Simulation summary

According to Boltzmann equation in r2SCAN+rVV10, ordered Hg0.5Cd0.5Se in P-4m2, #115 (temperature: 300) has an average κ_L at 300 K (BTE, r2SCAN) of 0.67 W/(m·K), a κ_lat along the lowest-conductivity axis (T = 300 K, BTE, r²SCAN) of 0.51 W/(m·K), a max-to-min anisotropy ratio of the phonon thermal conductivity at 300 K from r²SCAN BTE calculations of 1.47, a mean phonon Γ/ω (r2SCAN+vdW, 300 K) of 6.7 % and a fractional contribution of intermode tunnelling to κ_ph at T = 300 K from the phonon Boltzmann equation in r2SCAN of 12.73 %.
At the Boltzmann equation in r2SCAN level, BaMnO3 in P63cm (temperature: 300) (remark: without scattering by spins) shows an average κ_L at 300 K (BTE, r2SCAN) of 10.70 W/(m·K), a r2SCAN phonon thermal conductivity κ_ph in the direction of poorest heat conduction at 300 K of 1.98 W/(m·K) and a κ_ph anisotropy (most conductive over least conductive direction) at T = 300 K in r2SCAN of 14.2.
At the Boltzmann equation in r2SCAN+rVV10 level, Te8S in C2, #5 (temperature: 300) shows an average κ_L at 300 K (BTE, r2SCAN) of 1.10 W/(m·K), a κ_lat along the lowest-conductivity axis (T = 300 K, BTE, r²SCAN) of 0.83 W/(m·K), a max-to-min anisotropy ratio of the phonon thermal conductivity at 300 K from r²SCAN BTE calculations of 1.78, a mean relative phonon linewidth at 300 K (BTE, r2SCAN) of 2.36 % and a fractional contribution of intermode tunnelling to κ_ph at T = 300 K from the phonon Boltzmann equation in r2SCAN of 8.63 %.
At the Boltzmann equation in r2SCAN level, BaNiO3 in Pnma (temperature: 300) shows an average κ_L at 300 K (BTE, r2SCAN) of 15.78 W/(m·K), a r2SCAN phonon thermal conductivity κ_ph in the direction of poorest heat conduction at 300 K of 3.23 W/(m·K), a κ_ph anisotropy (most conductive over least conductive direction) at T = 300 K in r2SCAN of 12.6, an average frequency-normalised phonon broadening at 300 K at the r2SCAN level of 1.3 % and a fractional contribution of intermode tunnelling to κ_ph at T = 300 K from the phonon Boltzmann equation in r2SCAN of 3.04 %.
According to Boltzmann equation in r2SCAN, Sc4C3 in I-43d, #220 has an average κ_L at 300 K (BTE, r2SCAN) of 10.60 W/(m·K), a κ_lat along the lowest-conductivity axis (T = 300 K, BTE, r²SCAN) of 10.60 W/(m·K), a max-to-min anisotropy ratio of the phonon thermal conductivity at 300 K from r²SCAN BTE calculations of 1.00, a mean relative phonon linewidth at 300 K (BTE, r2SCAN) of 1.04 % and a fractional contribution of intermode tunnelling to κ_ph at T = 300 K from the phonon Boltzmann equation in r2SCAN of 7.31 %.
According to Boltzmann equation in r2SCAN+rVV10, ScAsTe3 in C2/m (temperature: 300) has an average κ_L at 300 K (BTE, r2SCAN) of 1.85 W/(m·K), a κ_lat along the lowest-conductivity axis (T = 300 K, BTE, r²SCAN) of 0.78 W/(m·K), a max-to-min anisotropy ratio of the phonon thermal conductivity at 300 K from r²SCAN BTE calculations of 4.76, a mean relative phonon linewidth at 300 K (BTE, r2SCAN) of 1.72 % and a fractional contribution of intermode tunnelling to κ_ph at T = 300 K from the phonon Boltzmann equation in r2SCAN of 3.71 %.
According to Boltzmann equation in r2SCAN+rVV10, As2TeO8 in C2/m, #12 (temperature: 300) has an average κ_L at 300 K (BTE, r2SCAN) of 15.81 W/(m·K), a vdW-corrected r2SCAN phonon thermal conductivity κ_ph in the direction of poorest heat conduction at 300 K of 2.64 W/(m·K), a max-to-min anisotropy ratio of the phonon thermal conductivity at 300 K from r²SCAN BTE calculations of 8.84, a mean phonon Γ/ω (r2SCAN+vdW, 300 K) of 1.7 % and a fractional contribution of intermode tunnelling to κ_ph at T = 300 K from the phonon Boltzmann equation in r2SCAN of 2.00 %.
According to Boltzmann equation in r2SCAN, PON in I2_12_12_1, #24 (temperature: 300) has an average κ_L at 300 K (BTE, r2SCAN) of 56.28 W/(m·K), a r2SCAN phonon thermal conductivity κ_ph in the direction of poorest heat conduction at 300 K of 51.7 W/(m·K), a max-to-min anisotropy ratio of the phonon thermal conductivity at 300 K from r²SCAN BTE calculations of 1.22, a mean relative phonon linewidth at 300 K (BTE, r2SCAN) of 0.60 % and a fractional contribution of intermode tunnelling to κ_ph at T = 300 K from the phonon Boltzmann equation in r2SCAN of 0.00 %.
According to Boltzmann equation in r2SCAN+rVV10, ZrIBr in Pnnm (temperature: 300) has an average κ_L at 300 K (BTE, r2SCAN) of 8.15 W/(m·K), a κ_lat along the lowest-conductivity axis (T = 300 K, BTE, r²SCAN) of 1.00 W/(m·K), a max-to-min anisotropy ratio of the phonon thermal conductivity at 300 K from r²SCAN BTE calculations of 13.02, a mean relative phonon linewidth at 300 K (BTE, r2SCAN) of 0.73 % and a fractional contribution of intermode tunnelling to κ_ph at T = 300 K from the phonon Boltzmann equation in r2SCAN of 0.42 %.
At the Boltzmann equation in r2SCAN level, NaCoGe2O6 in Cm, #8 (temperature: 300) shows an average κ_L at 300 K (BTE, r2SCAN) of 11.29 W/(m·K), an average frequency-normalised phonon broadening at 300 K at the r2SCAN level of 1.5 % and a fractional contribution of intermode tunnelling to κ_ph at T = 300 K from the phonon Boltzmann equation in r2SCAN of 3.56 %.
According to Boltzmann equation in r2SCAN, Cs5GeBi2As in Pnma, #62 (temperature: 300) has an average κ_L at 300 K (BTE, r2SCAN) of 0.24 W/(m·K), a κ_lat along the lowest-conductivity axis (T = 300 K, BTE, r²SCAN) of 0.20 W/(m·K), a max-to-min anisotropy ratio of the phonon thermal conductivity at 300 K from r²SCAN BTE calculations of 1.53, an average frequency-normalised phonon broadening at 300 K at the r2SCAN level of 5.0 % and a wave-like tunneling fraction of the lattice thermal conductivity at 300 K calculated with r2SCAN of 42 %.
At the Boltzmann equation in r2SCAN+rVV10 level, KGaSb4 in Pnma, #62 (temperature: 300) shows an average κ_L at 300 K (BTE, r2SCAN) of 1.63 W/(m·K), a κ_lat along the lowest-conductivity axis (T = 300 K, BTE, r²SCAN) of 0.69 W/(m·K), a max-to-min anisotropy ratio of the phonon thermal conductivity at 300 K from r²SCAN BTE calculations of 5.04, a mean relative phonon linewidth at 300 K (BTE, r2SCAN) of 1.49 % and a fractional contribution of intermode tunnelling to κ_ph at T = 300 K from the phonon Boltzmann equation in r2SCAN of 4.75 %.
At the Boltzmann equation in r2SCAN level, TlLa2NbMo2O12 in P-1 (temperature: 300) shows an average κ_L at 300 K (BTE, r2SCAN) of 0.95 W/(m·K), a κ_lat along the lowest-conductivity axis (T = 300 K, BTE, r²SCAN) of 0.64 W/(m·K), a max-to-min anisotropy ratio of the phonon thermal conductivity at 300 K from r²SCAN BTE calculations of 1.79, an average frequency-normalised phonon broadening at 300 K at the r2SCAN level of 4.0 % and a fractional contribution of intermode tunnelling to κ_ph at T = 300 K from the phonon Boltzmann equation in r2SCAN of 47.41 %.
According to Boltzmann equation in r2SCAN+rVV10, MgAs2Te2Se2 in R-3m (temperature: 300) has an average κ_L at 300 K (BTE, r2SCAN) of 1.61 W/(m·K), a mean relative phonon linewidth at 300 K (BTE, r2SCAN) of 6.95 % and a fractional contribution of intermode tunnelling to κ_ph at T = 300 K from the phonon Boltzmann equation in r2SCAN of 18.12 %.
At the Boltzmann equation in r2SCAN level, Zn3CoS4 in I-42m, #121 (temperature: 300) (remark: without scattering by spins) shows an average κ_L at 300 K (BTE, r2SCAN) of 35.82 W/(m·K), a r2SCAN phonon thermal conductivity κ_ph in the direction of poorest heat conduction at 300 K of 35.0 W/(m·K) and a max-to-min anisotropy ratio of the phonon thermal conductivity at 300 K from r²SCAN BTE calculations of 1.04.
At the Boltzmann equation in r2SCAN+rVV10 level, ordered W0.5Mo0.5I2 in Cmc2_1, #36 (temperature: 300) shows an average κ_L at 300 K (BTE, r2SCAN) of 0.70 W/(m·K), a κ_lat along the lowest-conductivity axis (T = 300 K, BTE, r²SCAN) of 0.40 W/(m·K), a max-to-min anisotropy ratio of the phonon thermal conductivity at 300 K from r²SCAN BTE calculations of 2.25, a mean relative phonon linewidth at 300 K (BTE, r2SCAN) of 1.68 % and a fractional contribution of intermode tunnelling to κ_ph at T = 300 K from the phonon Boltzmann equation in r2SCAN of 6.96 %.
According to Boltzmann equation in r2SCAN+rVV10, ZnIr2Se4 in Fd-3m, #227 (temperature: 300) has an average κ_L at 300 K (BTE, r2SCAN) of 18.90 W/(m·K), a κ_lat along the lowest-conductivity axis (T = 300 K, BTE, r²SCAN) of 18.90 W/(m·K), a max-to-min anisotropy ratio of the phonon thermal conductivity at 300 K from r²SCAN BTE calculations of 1.00, a mean relative phonon linewidth at 300 K (BTE, r2SCAN) of 0.90 % and a fractional contribution of intermode tunnelling to κ_ph at T = 300 K from the phonon Boltzmann equation in r2SCAN of 1.00 %.
At the Boltzmann equation in r2SCAN level, ZnGa4ON4 in R3m (temperature: 300, grain: 20) shows an average κ_L at 300 K (BTE, r2SCAN) of 64.93 W/(m·K), a κ_lat along the lowest-conductivity axis (T = 300 K, BTE, r²SCAN) of 46.76 W/(m·K), a max-to-min anisotropy ratio of the phonon thermal conductivity at 300 K from r²SCAN BTE calculations of 1.58, a mean relative phonon linewidth at 300 K (BTE, r2SCAN) of 0.50 %, a fractional contribution of intermode tunnelling to κ_ph at T = 300 K from the phonon Boltzmann equation in r2SCAN of 0.00 % and a κ_L (r2SCAN, T = 300 K, grain size 20 nm) of 11.9 W/(m·K).
According to Boltzmann equation in r2SCAN+rVV10, CsDyCdTe3 in Cmcm (temperature: 300) has an average κ_L at 300 K (BTE, r2SCAN) of 1.06 W/(m·K), a κ_lat along the lowest-conductivity axis (T = 300 K, BTE, r²SCAN) of 0.46 W/(m·K), a max-to-min anisotropy ratio of the phonon thermal conductivity at 300 K from r²SCAN BTE calculations of 3.44, a mean phonon Γ/ω (r2SCAN+vdW, 300 K) of 2.1 % and a proportion of κ_lat due to interband phonon tunnelling at 300 K (r2SCAN with vdW interactions) of 7.00 %.
At the Boltzmann equation in r2SCAN+rVV10 level, Bi2Nb3Te5 in I-43m, #217 (temperature: 300) shows an average κ_L at 300 K (BTE, r2SCAN) of 6.99 W/(m·K), a κ_lat along the lowest-conductivity axis (T = 300 K, BTE, r²SCAN) of 6.99 W/(m·K), a max-to-min anisotropy ratio of the phonon thermal conductivity at 300 K from r²SCAN BTE calculations of 1.00, a mean relative phonon linewidth at 300 K (BTE, r2SCAN) of 0.57 % and a fractional contribution of intermode tunnelling to κ_ph at T = 300 K from the phonon Boltzmann equation in r2SCAN of 2.30 %.
According to Boltzmann equation in r2SCAN, CaTiTa3V2Co2Ru4Sb7 in R3m (temperature: 300) has an average κ_L at 300 K (BTE, r2SCAN) of 6.88 W/(m·K), a r2SCAN phonon thermal conductivity κ_ph in the direction of poorest heat conduction at 300 K of 2.78 W/(m·K), a κ_ph anisotropy (most conductive over least conductive direction) at T = 300 K in r2SCAN of 3.2, an average frequency-normalised phonon broadening at 300 K at the r2SCAN level of 0.6 % and a fractional contribution of intermode tunnelling to κ_ph at T = 300 K from the phonon Boltzmann equation in r2SCAN of 2.59 %.
At the Boltzmann equation in r2SCAN level, RaLa2Al2O7 in I4/mmm, #139 (temperature: 300) shows an average κ_L at 300 K (BTE, r2SCAN) of 5.31 W/(m·K), a r2SCAN phonon thermal conductivity κ_ph in the direction of poorest heat conduction at 300 K of 4.30 W/(m·K), a max-to-min anisotropy ratio of the phonon thermal conductivity at 300 K from r²SCAN BTE calculations of 1.34, a mean relative phonon linewidth at 300 K (BTE, r2SCAN) of 3.33 % and a fractional contribution of intermode tunnelling to κ_ph at T = 300 K from the phonon Boltzmann equation in r2SCAN of 9.65 %.
At the Boltzmann equation in r2SCAN level, PbMoO4 in P2_1/c, #14 (temperature: 300) shows an average κ_L at 300 K (BTE, r2SCAN) of 0.70 W/(m·K), a κ_lat along the lowest-conductivity axis (T = 300 K, BTE, r²SCAN) of 0.52 W/(m·K), a max-to-min anisotropy ratio of the phonon thermal conductivity at 300 K from r²SCAN BTE calculations of 1.66, an average frequency-normalised phonon broadening at 300 K at the r2SCAN level of 6.7 % and a wave-like tunneling fraction of the lattice thermal conductivity at 300 K calculated with r2SCAN of 65 %. Measurements on PbMoO4 (I41/a) find a thermal conductivity of 1.5 W/(m K) (295 K, quoted from Pinnow et al.).
At the Boltzmann equation in r2SCAN+rVV10 level, MgZnAsI in R-3m (temperature: 300) shows an average κ_L at 300 K (BTE, r2SCAN) of 2.00 W/(m·K), a κ_lat along the lowest-conductivity axis (T = 300 K, BTE, r²SCAN) of 0.68 W/(m·K), a max-to-min anisotropy ratio of the phonon thermal conductivity at 300 K from r²SCAN BTE calculations of 3.90, a mean relative phonon linewidth at 300 K (BTE, r2SCAN) of 4.48 % and a fractional contribution of intermode tunnelling to κ_ph at T = 300 K from the phonon Boltzmann equation in r2SCAN of 9.69 %.
At the Boltzmann equation in r2SCAN level, Cs3BaZrSbTe3 in P2_1/c, #14 (temperature: 300) shows an average κ_L at 300 K (BTE, r2SCAN) of 0.19 W/(m·K), a κ_lat along the lowest-conductivity axis (T = 300 K, BTE, r²SCAN) of 0.17 W/(m·K), a max-to-min anisotropy ratio of the phonon thermal conductivity at 300 K from r²SCAN BTE calculations of 1.21, an average frequency-normalised phonon broadening at 300 K at the r2SCAN level of 6.4 % and a wave-like tunneling fraction of the lattice thermal conductivity at 300 K calculated with r2SCAN of 62 %.
At the Boltzmann equation in r2SCAN level, TaBO4 in I41/a (temperature: 300) shows an average κ_L at 300 K (BTE, r2SCAN) of 20.62 W/(m·K), a r2SCAN phonon thermal conductivity κ_ph in the direction of poorest heat conduction at 300 K of 12.6 W/(m·K), a max-to-min anisotropy ratio of the phonon thermal conductivity at 300 K from r²SCAN BTE calculations of 1.96, a mean relative phonon linewidth at 300 K (BTE, r2SCAN) of 0.80 % and a fractional contribution of intermode tunnelling to κ_ph at T = 300 K from the phonon Boltzmann equation in r2SCAN of 1.81 %.
At the Boltzmann equation in r2SCAN level, ScNb3O6 in P6_322, #182 (temperature: 300) shows an average κ_L at 300 K (BTE, r2SCAN) of 25.88 W/(m·K), a κ_lat along the lowest-conductivity axis (T = 300 K, BTE, r²SCAN) of 11.62 W/(m·K), a max-to-min anisotropy ratio of the phonon thermal conductivity at 300 K from r²SCAN BTE calculations of 2.84, a mean relative phonon linewidth at 300 K (BTE, r2SCAN) of 0.66 % and a fractional contribution of intermode tunnelling to κ_ph at T = 300 K from the phonon Boltzmann equation in r2SCAN of 1.69 %.
At the Boltzmann equation in r2SCAN+D4 level, GeSi2As in P-3m1, #164 (temperature: 300) shows an average κ_L at 300 K (BTE, r2SCAN) of 40.16 W/(m·K), a vdW-corrected r2SCAN phonon thermal conductivity κ_ph in the direction of poorest heat conduction at 300 K of 3.12 W/(m·K), a max-to-min anisotropy ratio of the phonon thermal conductivity at 300 K from r²SCAN BTE calculations of 18.80, a mean phonon Γ/ω (r2SCAN+vdW, 300 K) of 0.4 % and a fractional contribution of intermode tunnelling to κ_ph at T = 300 K from the phonon Boltzmann equation in r2SCAN of 0.14 %.
According to Boltzmann equation in r2SCAN, Dy2O3 in R-3c (temperature: 300) has an average κ_L at 300 K (BTE, r2SCAN) of 12.71 W/(m·K), a r2SCAN phonon thermal conductivity κ_ph in the direction of poorest heat conduction at 300 K of 11.7 W/(m·K), a max-to-min anisotropy ratio of the phonon thermal conductivity at 300 K from r²SCAN BTE calculations of 1.13, a mean relative phonon linewidth at 300 K (BTE, r2SCAN) of 1.90 % and a fractional contribution of intermode tunnelling to κ_ph at T = 300 K from the phonon Boltzmann equation in r2SCAN of 2.00 %.
According to Boltzmann equation in r2SCAN+rVV10, Ga2Si3Se2 in P-3m1, #164 (temperature: 300) has an average κ_L at 300 K (BTE, r2SCAN) of 23.82 W/(m·K), a κ_lat along the lowest-conductivity axis (T = 300 K, BTE, r²SCAN) of 1.09 W/(m·K), a maximum-to-minimum directional phonon thermal conductivity ratio at 300 K from vdW-corrected r²SCAN of 32.3, a mean phonon Γ/ω (r2SCAN+vdW, 300 K) of 0.6 % and a fractional contribution of intermode tunnelling to κ_ph at T = 300 K from the phonon Boltzmann equation in r2SCAN of 0.47 %.
According to Boltzmann equation in r2SCAN+rVV10, MgBe2S3 in Cmc2_1, #36 (temperature: 300) has an average κ_L at 300 K (BTE, r2SCAN) of 25.22 W/(m·K), a vdW-corrected r2SCAN phonon thermal conductivity κ_ph in the direction of poorest heat conduction at 300 K of 23.5 W/(m·K), a max-to-min anisotropy ratio of the phonon thermal conductivity at 300 K from r²SCAN BTE calculations of 1.13, a mean relative phonon linewidth at 300 K (BTE, r2SCAN) of 0.62 % and a fractional contribution of intermode tunnelling to κ_ph at T = 300 K from the phonon Boltzmann equation in r2SCAN of 0.81 %.
According to Boltzmann equation in r2SCAN, ZnBeP2ON4 in Cmc2_1, #36 (temperature: 300, grain: 20) has an average κ_L at 300 K (BTE, r2SCAN) of 46.64 W/(m·K), a κ_lat along the lowest-conductivity axis (T = 300 K, BTE, r²SCAN) of 26.81 W/(m·K), a max-to-min anisotropy ratio of the phonon thermal conductivity at 300 K from r²SCAN BTE calculations of 2.90, a mean relative phonon linewidth at 300 K (BTE, r2SCAN) of 0.52 %, a fractional contribution of intermode tunnelling to κ_ph at T = 300 K from the phonon Boltzmann equation in r2SCAN of 0.40 % and a direction-averaged κ_L (r2SCAN, 300 K, 20 nm grains) of 10.9 W/(m·K).